{"formula": "MoN₂Zr", "sg": "P4/mmm", "xc": "revPBE", "density of states within about 0.2 eV of the Fermi level [states/eV per atom]": 0.667, "mean Fermi velocity [10⁵ m/s]": 4.977}
{"formula": "O₅VW", "sg": "Pmma", "xc": "PBE", "largest spin moment on one atom [μB]": 0.843}
{"formula": "Ag₃Hg", "sg": "Pm-3m", "xc": "PET-OMAD-S (machine-learned potential)", "shear modulus (Hill average) [GPa]": 34.72, "Young's modulus (Hill average) [GPa]": 94.34, "elastic constant C11 [GPa]": 141.9, "elastic constant C12 [GPa]": 95.87, "elastic constant C44 [GPa]": 45.77, "Poisson's ratio (Hill average)": 0.359}
{"formula": "CrS₈Sn₂W", "case": "free-standing 2D crystal, isotropic in-plane strain of +4.5%", "xc": "optB86b-vdW", "remark": "doubtful: the average over energy may be far from the value at the Fermi level itself, and can even change the other way", "density of states within about 0.2 eV of the Fermi level [states/eV per atom]": 0.413}
{"formula": "GeSn3S5Se3", "sg": "Pm", "case": "+0.8% biaxial strain in the (001) plane", "xc": "PBE+D3(BJ)", "volume [Å³ per atom]": 22.9}
{"formula": "ordered W₀.₅Mo₀.₅Si₂", "sg": "Cmme", "xc": "PBEsol", "density of states within about 0.4 eV of the Fermi level [states/eV per atom]": 0.120}
{"formula": "In3Ga3N4As2", "sg": "Cm", "xc": "PET-OMat-S (machine-learned potential)", "remark": "without LO-TO splitting", "top optical phonon [cm⁻¹]": 561}
{"formula": "F₁₀Pb₃Zr", "sg": "Pmmm", "xc": "PBE", "volume [Å³ per atom]": 14.6, "expt.": "F10Pb3Zr (Cmcm): volume = 14.49 Å³/atom (diffraction)"}
{"formula": "GeHfN₈Si₄", "sg": "Pm", "xc": "PET-OMat-S (machine-learned potential)", "remark": "without LO-TO splitting", "top optical phonon [cm⁻¹]": 1046}
{"formula": "Ag2CuAl", "sg": "Pmm2", "xc": "PBE", "volume [Å³ per atom]": 15.7}
{"formula": "BiSSbTe₂", "sg": "R3m", "xc": "PET-MAD-S 1.6+D3(BJ) (machine-learned potential)", "energy of formation [eV per atom]": -0.30}
{"formula": "BN", "sg": "P-6m2", "case": "at 8 gigapascals", "xc": "rVV10", "lattice constant a [Å]": 2.500, "lattice constant c [Å]": 5.907, "density [g/cm³]": 2.579, "mean distance to the nearest neighbour [Å]": 1.443, "shortest distance from B to its first shell of neighbours [Å]": 1.443, "longest distance from B to its first shell of neighbours [Å]": 1.443, "expt.": "BN (cubic, F-43m) at ambient pressure: density = 3.47 g/cm³ (298 K); BN (α-BN, graphite type, P-6m2) at ambient pressure: a = 2.504, c = 6.674 Å"}
{"formula": "AgLi₃Ni₃O₈", "sg": "R-3m", "xc": "PBEsol", "density of states within about 0.4 eV of the Fermi level [states/eV per atom]": 0.510, "spin polarisation near the Fermi level [%]": 47.24, "largest spin moment on one atom [μB]": 0.577}
{"formula": "Mn2ReCSn", "sg": "P4/mmm", "case": "+0.5% biaxial strain in the (001) plane", "xc": "PBEsol", "density of states within about 0.2 eV of the Fermi level [states/eV per atom]": 0.588, "spin polarisation near the Fermi level [%]": -23.87, "largest spin moment on one atom [μB]": 1.345, "energy relative to the unstrained cell [meV/atom]": 1.054, "mean in-plane stress, positive in tension [GPa]": 2.849}
{"formula": "fcc Ir", "sg": "Fm-3m", "xc": "r²SCAN+rVV10", "elastic constant C44 [GPa]": 290.2, "expt.": "C44 = 256 GPa (fcc, 298 K)"}
{"formula": "SbScSe₄Sn", "case": "free-standing 2D crystal", "xc": "LDA", "mean in-plane Young's modulus of the sheet [N/m]": 95.30}
{"formula": "ThPt2Si2", "sg": "P4/nmm", "xc": "r2SCAN", "density of states within about 0.2 eV of the Fermi level [states/eV per atom]": 0.302}
{"formula": "GeHfO₈Si₂", "sg": "C2/m", "xc": "r2SCAN", "volume [Å³ per atom]": 9.3}
{"formula": "AlScSi", "sg": "P-6m2", "xc": "PBE", "volume [Å³ per atom]": 17.9}
{"formula": "ordered ZnSe₀.₅Te₀.₅", "sg": "P3m1", "case": "+3% [1-100]/[0001] shear strain", "xc": "PBE+D3(BJ)", "theoretical smallest direct gap [eV]": 0.603, "expt.": "unstrained ZnSe0.5Te0.5 (alloy, F-43m): band gap = 2.12 eV"}
{"formula": "Rb6GaAlO6", "sg": "Cm", "case": "-3.6% biaxial strain in the (001) plane, other dimensions held", "xc": "PBE", "mean electron mass [electron masses]": 0.38}
{"formula": "MgCu2", "sg": "Fd-3m", "case": "at 10 GPa", "xc": "EAM (force field)", "remark": "without LO-TO splitting", "top optical phonon [cm⁻¹]": 337}
{"formula": "α-Bi2O3", "sg": "P21/c", "xc": "MS2", "remark": "doubtful: it includes the strain energy of another functional's geometry", "energy of formation [eV per atom]": -1.19, "expt.": "formation enthalpy = -577 kJ/mol (298 K)"}
{"formula": "CuNiPt", "sg": "P3m1", "xc": "PET-OMat-S (machine-learned potential)", "elastic constant C44 [GPa]": 60.81, "Poisson's ratio (Hill average)": 0.318, "longitudinal speed of sound in a polycrystal [km/s]": 4.696, "transverse speed of sound in a polycrystal [km/s]": 2.425, "elastic Debye temperature [K]": 343.8}
{"formula": "CoNiSi₂", "sg": "P2₁", "case": "uniaxially strained by +2% along [001]", "xc": "PBE", "density of states within about 0.2 eV of the Fermi level [states/eV per atom]": 0.412, "energy relative to the unstrained cell [meV/atom]": 2.529, "uniaxial stress, positive in tension [GPa]": 3.722}
{"formula": "ordered CdSe₀.₅Te₀.₅", "sg": "R3m", "xc": "PBE+D3(BJ)", "theoretical smallest direct gap [eV]": 0.210}
{"formula": "AgAlCoTi", "sg": "Pmmm", "case": "constrained to the TiRhCoAl lattice", "xc": "LDA (VWN)", "net moment [μB per atom]": 0.00}
{"formula": "AlCu₃In₂O₆", "sg": "P-3m1", "xc": "PBE", "mean electron mass [electron masses]": 0.57}
{"formula": "Cd₃In₂O₈Si", "sg": "Cm", "xc": "WC", "remark": "doubtful: it includes the strain energy of another functional's geometry", "energy of formation [eV per atom]": -1.40}
{"formula": "ordered Cd₀.₅Zn₀.₅S", "sg": "R3m", "xc": "AM05", "volume [Å³ per atom]": 22.1}
{"formula": "AuBiSeTe", "sg": "R3m", "xc": "PET-OMAD-S (machine-learned potential)", "energy of formation [eV per atom]": -0.12}
{"formula": "SiTi", "sg": "Cmmm", "xc": "PBEsol", "volume [Å³ per atom]": 14.1}